Computed values

* NbWS3Se (No. 160): rev-vdW-DF2 lattice constant a 3.275 Å, lattice constant c 36.90 Å, density 6.567 g/cm³, mean distance to the nearest neighbour 2.467 Å
* Pb3ZrTiSnO9 (No. 8): r²SCAN lattice constant a 10.15 Å, lattice constant b 5.729 Å, lattice constant c 7.086 Å, density 8.253 g/cm³, mean distance to the nearest neighbour 2.070 Å, β of the conventional cell 91.62 °
* Fe3Ir3Co8 (No. 65): GGA-PBEsol lattice constant a 3.602 Å, lattice constant b 24.82 Å, lattice constant c 3.570 Å, density 12.65 g/cm³, mean distance to the nearest neighbour 2.466 Å, shortest distance from Ir to its first shell of neighbours 2.529 Å
* D022 TaPd3, under biaxial strain of +1% in the (110) plane: r²SCAN lattice constant a 3.906 Å, lattice constant c 8.095 Å, density 13.45 g/cm³, mean distance to the nearest neighbour 2.738 Å, shortest distance from Pd to its first shell of neighbours 2.738 Å, longest distance from Pd to its first shell of neighbours 2.812 Å [observed: unstrained TaPd3 (TiAl3 type (DO22), I4/mmm): a = 3.89 Å]
* Ca3N2 (P-3m1): r²SCAN lattice constant a 3.881 Å, lattice constant c 6.565 Å, density 2.875 g/cm³, mean distance to the nearest neighbour 2.417 Å [observed: Ca3N2 (β, pseudohexagonal): density = 2.67 g/cm³ (theoretical density)]
* Pb5SnSe6 (No. 164): HSE lattice constant a 4.342 Å, lattice constant c 21.29 Å, density 7.780 g/cm³, mean distance to the nearest neighbour 3.065 Å, shortest distance from Sn to its first shell of neighbours 3.024 Å, longest distance from Sn to its first shell of neighbours 3.024 Å
* Ge3Sn3Si2 (Cm), +1% biaxial strain in the (001) plane: HSE lattice constant a 8.478 Å, lattice constant b 8.487 Å, lattice constant c 7.249 Å, density 4.939 g/cm³, mean distance to the nearest neighbour 2.488 Å, shortest distance from Si to its first shell of neighbours 2.386 Å
* TaSn3SSe7 (No. 156): r²SCAN+D3(BJ) lattice constant a 3.724 Å, lattice constant c 24.77 Å, density 6.263 g/cm³, mean distance to the nearest neighbour 2.657 Å, shortest distance from Se to its first shell of neighbours 2.637 Å, longest distance from Se to its first shell of neighbours 2.685 Å
* W2CrSe4Te2 (No. 156), at a pressure of 2 GPa: r²SCAN+rVV10 lattice constant a 3.327 Å, lattice constant c 20.15 Å, density 8.519 g/cm³, mean distance to the nearest neighbour 2.551 Å, shortest distance from W to its first shell of neighbours 2.535 Å, longest distance from W to its first shell of neighbours 2.536 Å
* Rb4ZrTiSb4 (No. 23): HSE lattice constant a 7.144 Å, lattice constant b 7.958 Å, lattice constant c 14.97 Å, density 3.778 g/cm³, mean distance to the nearest neighbour 3.128 Å
* SbOBr (P4/nmm), +3% biaxial strain in the (001) plane: HSE06+D3 lattice constant a 3.889 Å, lattice constant c 8.215 Å, density 5.819 g/cm³, mean distance to the nearest neighbour 2.556 Å, shortest distance from Br to its first shell of neighbours 3.136 Å, longest distance from Br to its first shell of neighbours 3.305 Å
* Hf2SnS5Se (No. 156): HSE06+D3 lattice constant a 3.647 Å, lattice constant c 18.29 Å, density 5.636 g/cm³, mean distance to the nearest neighbour 2.555 Å, shortest distance from Se to its first shell of neighbours 2.653 Å, longest distance from Se to its first shell of neighbours 2.653 Å
* HfTi2Cr2N5 (No. 160), under biaxial strain of +1.6% in the (0001) plane: r²SCAN lattice constant a 3.091 Å, lattice constant c 36.11 Å, density 7.472 g/cm³, mean distance to the nearest neighbour 2.134 Å, shortest distance from Hf to its first shell of neighbours 2.205 Å, longest distance from Hf to its first shell of neighbours 2.208 Å
* AlBN2 (P-4m2), -3% biaxial strain in the (110) plane: GGA-PBEsol lattice constant a 2.787 Å, lattice constant c 7.976 Å, density 3.533 g/cm³, mean distance to the nearest neighbour 1.692 Å, shortest distance from N to its first shell of neighbours 1.620 Å, longest distance from N to its first shell of neighbours 1.818 Å
* Co2PtPd (No. 123), under uniaxial strain of -1% in the [001] direction: GGA-PBEsol lattice constant a 2.654 Å, lattice constant c 14.49 Å, density 13.65 g/cm³, mean distance to the nearest neighbour 2.604 Å, shortest distance from Co to its first shell of neighbours 2.599 Å, longest distance from Co to its first shell of neighbours 2.654 Å
* C9H9NO2 (P-1), -2.4% biaxial strain in the (001) plane: HSE06+D3 lattice constant a 7.120 Å, lattice constant b 7.927 Å, lattice constant c 8.320 Å, density 1.474 g/cm³, mean distance to the nearest neighbour 1.132 Å, shortest distance from N to its first shell of neighbours 1.010 Å
* Mn2GeI6 (P-31m): rev-vdW-DF2 lattice constant a 7.197 Å, lattice constant c 6.785 Å, density 5.150 g/cm³, mean distance to the nearest neighbour 2.907 Å
* CsIrF6 (No. 166): r²SCAN lattice constant a 7.981 Å, lattice constant c 7.933 Å, density 4.999 g/cm³, mean distance to the nearest neighbour 2.049 Å, shortest distance from Ir to its first shell of neighbours 1.903 Å, longest distance from Ir to its first shell of neighbours 1.903 Å
* Hf3In2 (No. 166): r²SCAN lattice constant a 4.944 Å, lattice constant c 15.30 Å, density 11.77 g/cm³, mean distance to the nearest neighbour 2.962 Å, shortest distance from In to its first shell of neighbours 2.887 Å, longest distance from In to its first shell of neighbours 3.612 Å
* TiMnIrRu (No. 216): r²SCAN lattice constant a 6.104 Å, density 11.57 g/cm³, mean distance to the nearest neighbour 2.643 Å
* Ni3Sn (P63/mmc), +3% uniaxial strain along [11-20]: r²SCAN lattice constant a 5.249 Å, lattice constant c 4.179 Å, density 9.629 g/cm³, mean distance to the nearest neighbour 2.538 Å, shortest distance from Ni to its first shell of neighbours 2.510 Å, longest distance from Ni to its first shell of neighbours 2.841 Å [observed: unstrained Ni3Sn (LT, P63/mmc): a = 5.295 Å (XRD)]
* CoGa2O6 (No. 58), spin-unpolarized: r²SCAN lattice constant a 4.319 Å, lattice constant b 4.935 Å, lattice constant c 8.353 Å, density 5.492 g/cm³, mean distance to the nearest neighbour 1.849 Å
* Cu5Ge (No. 12): r²SCAN lattice constant a 8.081 Å, lattice constant b 3.693 Å, lattice constant c 5.117 Å, density 8.966 g/cm³, mean distance to the nearest neighbour 2.517 Å, β of the conventional cell 108.8 °
* ZrSi2 (Cmcm), +1% biaxial strain in the (010) plane: r²SCAN lattice constant a 3.725 Å, lattice constant b 14.76 Å, lattice constant c 3.701 Å, density 4.812 g/cm³, mean distance to the nearest neighbour 2.590 Å, shortest distance from Si to its first shell of neighbours 2.404 Å [observed: ZrSi2 (Cmcm): a = 3.697, b = 14.74, c = 3.666 Å (powder, Debye-Scherrer X-ray diffraction, on the paper's own axes); unstrained ZrSi2 (Cmcm): density = 4.9 g/cm³ (theoretical density)]
* Ag2MgSiO4 (I-4), at 2 GPa: HSE lattice constant a 4.947 Å, lattice constant c 8.394 Å, density 5.370 g/cm³, mean distance to the nearest neighbour 1.857 Å, shortest distance from Mg to its first shell of neighbours 1.936 Å, longest distance from Mg to its first shell of neighbours 1.936 Å
* CTe2 (carbon ditelluride) (No. 60), at a pressure of 2 GPa: r²SCAN+D3(BJ) lattice constant a 6.251 Å, lattice constant b 7.194 Å, lattice constant c 7.472 Å, density 5.282 g/cm³, mean distance to the nearest neighbour 1.907 Å, shortest distance from C to its first shell of neighbours 1.907 Å
* TiMnCo6 (No. 123), under biaxial strain of +1.5% in the (001) plane: GGA-PBEsol (remark: doubtful) lattice constant a 3.518 Å, lattice constant c 6.942 Å, density 8.819 g/cm³, mean distance to the nearest neighbour 2.432 Å, shortest distance from Co to its first shell of neighbours 2.413 Å, longest distance from Co to its first shell of neighbours 2.531 Å
* TiCdMg2 (No. 123): GGA-PBEsol lattice constant a 4.201 Å, lattice constant c 4.354 Å, density 4.515 g/cm³, mean distance to the nearest neighbour 2.970 Å
* D03 Fe3Ga (No. 225): GGA-PBEsol lattice constant a 5.666 Å, density 8.663 g/cm³, mean distance to the nearest neighbour 2.454 Å [observed: a = 5.812 Å]
* MnIr3Al2 (No. 164), at a pressure of 5 GPa: GGA-PBEsol lattice constant a 4.206 Å, lattice constant c 5.155 Å, density 14.41 g/cm³, mean distance to the nearest neighbour 2.566 Å, shortest distance from Mn to its first shell of neighbours 2.578 Å, longest distance from Mn to its first shell of neighbours 2.583 Å
* UCo2Ni2Sn (No. 44), under biaxial strain of +2.4% in the (100) plane: GGA-PBEsol lattice constant a 4.681 Å, lattice constant b 5.068 Å, lattice constant c 7.064 Å, density 11.73 g/cm³, mean distance to the nearest neighbour 2.521 Å, shortest distance from Sn to its first shell of neighbours 2.795 Å
* SrCu2GeSb2 (No. 164), under biaxial strain of -1% in the (0001) plane: r²SCAN lattice constant a 4.480 Å, lattice constant c 7.792 Å, density 6.510 g/cm³, mean distance to the nearest neighbour 2.798 Å, shortest distance from Sr to its first shell of neighbours 3.337 Å, longest distance from Sr to its first shell of neighbours 3.896 Å